LDA run on cristobalite-type AlPO4 in I-4, No. 82, -1% biaxial strain in the (001) plane finished: average volume per atom = 15.1 A^3/atom [expt.: unstrained AlPO4 (P3121): volume 12.86 Å³/atom (diffraction)]
rVV10 run on Sb2Se2Te in R3m finished: average volume per atom = 30.1 A^3/atom [expt.: volume 28.79 Å³/atom (diffraction)]
PET-MAD-S 1.6 (machine-learned potential) run on ZnMo4SiC2 in P-6m2, No. 187 finished: average volume per atom = 13.0 A^3/atom
optB88-vdW run on ReSSe in P-3m1, No. 164 finished: average volume per atom = 19.3 A^3/atom
MACE-MPA-0 (machine-learned potential) run on HgZn3STe3 in P3m1, +1.6% biaxial strain in the (10-10) plane finished: average volume per atom = 29.7 A^3/atom
BEEF-vdW run on ZnPt2ScSr in I-4m2, No. 119 finished: average volume per atom = 22.1 A^3/atom
MACE-MPA-0 (machine-learned potential) run on GaTaMnC in P-3m1, No. 164 finished: average volume per atom = 12.7 A^3/atom
r2SCAN run on NiTa3 in P4/mmm, No. 123 finished: average volume per atom = 16.2 A^3/atom
r2SCAN run on AlInCu2OSe3 in P1, No. 1 finished: average volume per atom = 19.8 A^3/atom
PET-OMAD-S (machine-learned potential) run on BeZn4Se5 in R3m finished: average volume per atom = 21.3 A^3/atom
PBEsol run on ordered Ga0.5Al0.5P0.75Sb0.25 in R3m, No. 160 finished: average volume per atom = 22.3 A^3/atom
rMS-RPBEl run on LuY3Mg2 in P4/mmm, No. 123 finished: average volume per atom = 29.3 A^3/atom
r²SCAN+rVV10 run on kesterite-type SnZnCu2Se4, +0.5% biaxial strain in the (100) plane finished: average volume per atom = 22.8 A^3/atom [expt.: unstrained SnZnCu2Se4 (I-42m): volume 22.93 Å³/atom (diffraction)]
HSE06 run on Al2B3As3Sb2 in Imm2, at 16 GPa finished: average volume per atom = 16.5 A^3/atom
r²SCAN+rVV10 run on InNaK2I4 in P2/m, No. 10, +1.5% uniaxial strain along [010] finished: average volume per atom = 40.4 A^3/atom
PBEsol run on chalcopyrite SnZnP2 finished: average volume per atom = 22.3 A^3/atom
PBEsol run on ordered NbAs0.25P0.75 in C2, No. 5 finished: average volume per atom = 15.9 A^3/atom
rVV10 run on ordered ZrS0.5Se0.5Te in Pm, No. 6 finished: average volume per atom = 28.1 A^3/atom
PET-MAD-S 1.6 (machine-learned potential) run on ordered Cs0.5Rb0.5CaP in P4mm, No. 99 finished: average volume per atom = 33.9 A^3/atom
PBEsol run on θ-TaN in P-6m2, No. 187 finished: average volume per atom = 10.6 A^3/atom [expt.: volume 10.78 Å³/atom (diffraction)]
HSE06 run on RuW2Ta3 in P4/mmm, No. 123 finished: average volume per atom = 16.4 A^3/atom
PBEsol run on HgGaNiCo in Pmmm, No. 47 finished: average volume per atom = 13.3 A^3/atom
PBEsol run on ordered CaGa2Se2.5S1.5 in P1, No. 1 finished: average volume per atom = 23.3 A^3/atom
PBEsol run on Ba2HfOS3 in Immm finished: average volume per atom = 23.4 A^3/atom
optB88-vdW run on ordered Cd0.75Zn0.25Se0.25Te0.75 in R3m, No. 160, -0.75% biaxial strain in the (10-10) plane finished: average volume per atom = 33.1 A^3/atom
rVV10 run on Hf4PtS6Se4 in P3m1 finished: average volume per atom = 23.3 A^3/atom
SevenNet-0 (machine-learned potential) run on zinc-blende SiGe in F-43m, +1% biaxial strain in the (110) plane finished: average volume per atom = 22.1 A^3/atom
PBEsol run on Ti5MoCo4 in P4/mmm, -0.75% biaxial strain in the (110) plane finished: average volume per atom = 13.1 A^3/atom
r2SCAN run on PbGe7 in P-4m2 finished: average volume per atom = 24.9 A^3/atom
PET-OMat-S (machine-learned potential) run on ordered Sn0.4Ge0.6S0.4Se0.6 in R3m, No. 160, at 0.5 GPa finished: average volume per atom = 24.1 A^3/atom
r2SCAN run on Zr3N2O3 in Cmcm, No. 63 finished: average volume per atom = 14.3 A^3/atom
AM05 run on AgPd2B in R3m, No. 160 finished: average volume per atom = 13.6 A^3/atom